Simulation summary

When CsGeSe4Sm (P212121) is measured, the volume is 31.04 Å³/atom (298 K, diffraction). CsGeSe4Sm (P2_12_12_1) was studied in optB86b-vdW, where its average volume per atom equals 31 Å3/atom. Measurements on CaTiO3 (Pnma) find a volume of 11.17 Å³/atom (298 K, diffraction). cubic perovskite calcium titanium trioxide was studied in r2SCANh, where its average volume per atom equals 11 Å3/atom. As measured, Ca3LiO6Os (R-3c) has a volume of 12.17 Å³/atom (290 K, diffraction). Within revPBE, Ca3LiO6Os (R-3c) is found to have an average volume per atom of 13 Å3/atom. MgCu2-type CePt2 was studied in RPBE, where its average volume per atom equals 20 Å3/atom. As measured, AsCs3Nb2Se11 (Cc) has a volume of 31.08 Å³/atom (diffraction). Within revTPSS, AsCs3Nb2Se11 (Cc) is found to have an average volume per atom of 33 Å3/atom. As measured, BaHgSe2 (Pmc21) has a volume of 30.76 Å³/atom (153 K, diffraction). Within BLYP, BaHgSe2 (Pmc21) is found to have an average volume per atom of 35 Å3/atom. As measured, As2BaZn2 (Pnma) has a volume of 23.19 Å³/atom (diffraction). α-As2BaZn2 (Pnma) was studied in revTPSS, where its average volume per atom equals 23 Å3/atom. In experiments on CuCl2 (C2/m), the volume is 21.92 Å³/atom (diffraction). tolbachite (copper dichloride) was studied in MS2, where its average volume per atom equals 24 Å3/atom.